Simulation summary

With SevenNet-l3i5+D3(BJ) (machine-learned potential), we obtain for ZnTe (F-43m) (at 0.5 GPa) a volume per atom of 28.1 Å³ per atom. In experiments on ZnTe (F-43m) at ambient pressure, the volume is 28.22 Å³/atom (diffraction).
Calculations on SrGaSiH (No. 156) (biaxially strained by -1% in the (0001) plane) with PET-MAD-S 1.6 (machine-learned potential) yield a volume per atom of 18.5 Å³ per atom. Experimentally, unstrained SrGaSiH (P3m1) has a volume of 19.00 Å³/atom (diffraction).
With RPBE, we obtain for layered LiCoO2 a volume per atom of 8.5 Å³ per atom. As measured, it has a volume of 8.04 Å³/atom (298 K, diffraction).
Calculations on LiAlSi (No. 129) with r2SCAN yield a volume per atom of 17.8 Å³ per atom. When LiAlSi (F-43m) is measured, the volume is 17.38 Å³/atom (diffraction).
With PBEsol, we obtain for Cu2Al3 (P-3m1) a volume per atom of 14.5 Å³ per atom.
Calculations on WTi3 (No. 123) with PBEsol yield a volume per atom of 16.2 Å³ per atom.
With PBEsol, we obtain for cubic Laves phase LaAl2 (No. 227) a volume per atom of 21.8 Å³ per atom.
Calculations on NaAuTe (No. 194) with PBEsol yield a volume per atom of 26.0 Å³ per atom. Experimentally, NaAuTe (P63/mmc) has a volume of 25.54 Å³/atom (diffraction).
Calculations on TlYS2 (R-3m) with PBEsol yield a volume per atom of 25.0 Å³ per atom.
With PBE, we obtain for bcc Nb a volume per atom of 18.1 Å³ per atom. Experiment gives Nb (Im-3m) a volume of 17.98 Å³/atom (diffraction).
With PBEsol, we obtain for IrO2 (P42/mnm) (-2.25% biaxial strain in the (100) plane) a volume per atom of 10.4 Å³ per atom. In experiments on unstrained IrO2 (P42/mnm), the volume is 10.68 Å³/atom (diffraction).
Calculations on InAl2As3 (No. 156) with PBE yield a volume per atom of 25.4 Å³ per atom.
With PBEsol, we obtain for fcc Au (at 2 GPa) a volume per atom of 16.8 Å³ per atom. As measured, Au (Fm-3m) at ambient pressure has a volume of 16.96 Å³/atom (diffraction).
With PBEsol, we obtain for LaZn (No. 221) (biaxially strained by -0.5% in the (110) plane) a volume per atom of 24.9 Å³ per atom. Experiment gives unstrained LaZn (Pm-3m) a volume of 26.37 Å³/atom (diffraction).
Calculations on RbLaO2 (No. 166) with LDA yield a volume per atom of 18.7 Å³ per atom. Experiment gives it a volume of 19.82 Å³/atom (diffraction).
Calculations on Zr2Ni (I4/mcm) with PBEsol yield a volume per atom of 17.7 Å³ per atom. When it is measured, the volume is 18.47 Å³/atom (diffraction).
Calculations on WC-type MoP (biaxially strained by +4.5% in the (10-10) plane) with PBE yield a volume per atom of 15.3 Å³ per atom. Experimentally, unstrained MoP (P-6m2) has a volume of 14.35 Å³/atom (diffraction).
Calculations on InAlO3 (No. 160) (biaxially strained by -1% in the (0001) plane) with PET-OMAD-S+D3(BJ) (machine-learned potential) yield a volume per atom of 10.6 Å³ per atom.
With GFN1-xTB (tight binding), we obtain for white tin (Sn) (at 3 GPa) a volume per atom of 21.6 Å³ per atom. In experiments on Sn (I41/amd) at ambient pressure, the volume is 27.05 Å³/atom (diffraction).
Calculations on CsAu (No. 221) (biaxially strained by +0.5% in the (001) plane) with PBEsol+D3(BJ) yield a volume per atom of 33.1 Å³ per atom. In experiments on unstrained CsAu (Pm-3m), the volume is 38.60 Å³/atom (293 K, diffraction).
Calculations on β-LiAl (biaxially strained by +1% in the (001) plane) with r2SCAN yield a volume per atom of 16.1 Å³ per atom.
Calculations on CrB-type NiB (biaxially strained by -2.4% in the (100) plane) with LDA yield a volume per atom of 7.5 Å³ per atom. As measured, unstrained NiB (Cmcm) has a volume of 8.02 Å³/atom (diffraction).
With PBEsol, we obtain for T2-MgAl2C2 (No. 164) a volume per atom of 11.4 Å³ per atom. Measurements on MgAl2C2 (P-3m1) find a volume of 11.49 Å³/atom (298 K, diffraction).
Calculations on SrH2 (Fm-3m) with PBE+D3(BJ) yield a volume per atom of 16.5 Å³ per atom. Experiment gives SrH2 (Pnma) a volume of 14.93 Å³/atom (293 K, diffraction).
With GFN1-xTB (tight binding), we obtain for B3 BeSe (uniaxial strain ε = +1.5% along [111]) a volume per atom of 17.2 Å³ per atom.
Calculations on CdCl2 (Pnnm) with PET-OMAD-S (machine-learned potential) yield a volume per atom of 24.4 Å³ per atom. As measured, CdCl2 (R-3m) has a volume of 24.94 Å³/atom (diffraction).
With r2SCAN, we obtain for cubic Ag2O a volume per atom of 17.9 Å³ per atom. In experiments on it, the volume is 17.50 Å³/atom (diffraction).
Calculations on cubic perovskite CsCdF3 (No. 221) with PBEsol yield a volume per atom of 17.8 Å³ per atom.
Calculations on PtAg (No. 123) with LDA yield a volume per atom of 15.4 Å³ per atom.
With PBE+D3, we obtain for B3 ZnO (biaxially strained by -1.2% in the (001) plane) a volume per atom of 12.1 Å³ per atom. In the lab, unstrained ZnO (P63mc) shows a volume of 11.80 Å³/atom (diffraction).
With LDA, we obtain for antifluorite Na2Te (uniaxial strain ε = -1% along [001]) a volume per atom of 30.3 Å³ per atom. In experiments on unstrained Na2Te (Fm-3m), the volume is 32.60 Å³/atom (diffraction).
Calculations on chalcopyrite MgGeP2 with PET-OMAD-S (machine-learned potential) yield a volume per atom of 21.9 Å³ per atom.